Calculated properties

We ran optB86b-vdW on a two-dimensional (2D) nanosheet of rhombohedral BiSbTe3 in No. 160 (3L) (remark: doubtful) and found that its electron affinity (EA) is 4.59 eV.

We ran rev-vdW-DF2 on a two-dimensional (2D) nanosheet of rhombohedral GeSb2Te4 in No. 160 (2L) (remark: doubtful) and found that its work function is 4.40 eV.

When Cu3In2AlO6 in C2/m is calculated with GGA-PBEsol (remark: without LO-TO splitting), the highest optical phonon frequency at Γ is 726 1/cm.

As measured, bulk ZrTiO4 (alloy, Pbcn) has a band gap of 3.65 eV (diffuse reflectance at room temperature). When the (100) surface of ZrTiO4 in P21 (9.9 Å film) is calculated with GGA-PBE, the calculated E_g^dir is 2.616 eV.

We ran BLYP on trigonal TaNbCN in No. 156 and found that its density of electronic states g(E) within roughly 0.4 eV on either side of the Fermi level is 0.494 states/eV per atom.

We ran GGA-PBEsol on the point defect Co_Ni× in orthorhombic Co2NiSi6 in No. 71 (supercell of 36 atoms) and found that its density of electronic states g(E) within roughly 0.4 eV on either side of the Fermi level is 0.277 states/eV per atom.

When rhombohedral MgCdGa4O8 in No. 160 is calculated with GGA-PBEsol, the effective mass of electrons is 0.22 m0.

We ran WC on B2 PdMn in No. 221 and found that its net spin moment is 2.21 Bohr magnetons per atom.

We ran GGA-PBE on the point defect Y_Zn (site 5 of 6) in monoclinic CdZn3O4 in No. 8 (1-in-12 replacement) and found that its cell length a is 12.41 Å, its lattice constant b is 3.398 Å, its lattice parameter c is 11.87 Å, its average bond length at the dopant site (4 nearest neighbors) is 2.168 Å and its per-atom volume change ΔV/V_0 is 2.760 %.

When a two-dimensional (2D) nanosheet of monoclinic HfZrS4 in No. 12 (2L) is calculated with PBE0@PBE, the calculated energy band gap is 2.64 eV.

When the (010) surface of monoclinic Al3PAs2 in No. 9 (6.0 Å slab) is calculated with SCAN (remark: doubtful: it includes the strain energy of another functional's geometry), the surface energy γ is 1.01 J m⁻².

We ran LDA on the (0001) surface of corundum-type In2O3 in No. 167 (9.7 Å slab) and found that its surface energy γ is 1.44 J m⁻².

We ran GGA-PBE on the point defect Li_i× in rhombohedral Ge3Si in No. 166 (in the germanium-rich limit, using a cell of 32 atoms) and found that its E_form is 0.31 eV.

When the point defect Fe_Ga (site 2 of 3) in trigonal InGa3Se4 in No. 156 (1-in-12 replacement) is calculated with SevenNet-0+D3(BJ) (machine-learned potential), the substitutional energy is 1.66 eV.

When the (11-20) surface of Hf3N2 in R3m (6.4 Å film) is calculated with GGA-PBE, the mean nearest-neighbour (NN) spacing is 2.107 Å, the extent of the slab's atomic coordinates along the surface normal is 4.804 Å and the minimum atomic pair distance r_min is 2.022 Å.

In the lab, LiNbO3 (R3c) shows a volume of 10.62 Å³/atom (300 K, diffraction). We ran PW91 on ferroelectric LiNbO3 in R3c and found that its volume is 10.9 Å³ per atom.

We ran HSE on a two-dimensional (2D) nanosheet of Cd2SbPS6 and found that its calculated largest E_g near the Fermi energy is 2.661 eV and its calculated gap between the highest occupied and lowest unoccupied levels is 2.661 eV.

When the (11-20) surface of rhombohedral Al2PAs in No. 160 (13.8 Å slab) is calculated with HSE06@PBE, the IP is 5.90 eV.

In experiments on TiAl (P4/mmm), the formation enthalpy is -75 kJ/mol. When TiAl in P-6m2 is calculated with GGA-PBE, the heat of formation is -0.25 eV atom⁻¹.

When TiSi2-type TiGe2 is calculated with LDA, the density of electronic states g(E) within roughly 0.4 eV on either side of the Fermi level is 0.362 states/eV per atom.

We ran PBE+D3 on the (001) surface of B1 RbCl (9.8 Å slab) (remark: doubtful: it includes the strain energy of another functional's geometry) and found that its surface energy γ is 0.20 J m⁻².

When the point defect V_O× (site 1 of 2) in orthorhombic LaAlO3 in No. 74 (40 atoms per supercell, pure elements as reference) is calculated with GGA-PBE, the E_form is 6.13 eV.

We ran GGA-PBE on the (010) surface of monoclinic Ta5NbC6 in No. 12 (14.3 Å slab) and found that its density of electronic states g(E) within roughly 0.2 eV on either side of the Fermi level is 0.386 states/eV per atom.

We ran revPBE+D3(BJ) on the (100) surface of tetragonal Cu2ZnPbS4 in No. 82 (5.5 Å slab) and found that its electron affinity (EA) is 4.27 eV.

We ran optB88-vdW on Ti substituting for Sc in ScNi2 in Fd-3m (1 in 8) and found that its density of electronic states g(E) within roughly 0.4 eV on either side of the Fermi level is 0.896 states/eV per atom.

We ran GGA-PBE on the (11-20) surface of trigonal Sn3CGe2 in No. 156 (8.3 Å slab) and found that its electron affinity (EA) is 4.16 eV.

We ran r²SCAN on Ga2Al3 in C2/m and found that its density of electronic states g(E) within roughly 0.2 eV on either side of the Fermi level is 0.376 states/eV per atom.

We ran SevenNet-l3i5 (machine-learned potential) on orthorhombic SnGeSi4 in No. 44 and found that its Hill-averaged shear modulus G_H is 34.44 GPa and its Hill Young's modulus E_H is 87.92 GPa.

We ran LDA on cubic Si5Ge3 in No. 215 and found that its compression modulus is 89 GPa.

When the (001) surface of tetragonal Ti3CN2 in No. 139 (12.7 Å slab) is calculated with GGA-PBEsol, the work function is 3.02 eV.

We ran r2SCAN+D3(BJ) on InGaAl2O6 in Cm and found that its calculated energy band gap is 3.41 eV.

We ran r²SCAN on a neutral Se vacancy (site 2 of 3) in W4S5Se3 in P3m1 (36-atom cell, from the pure elements) (remark: doubtful: it includes the strain energy of another functional's geometry) and found that its E_form is 2.54 eV.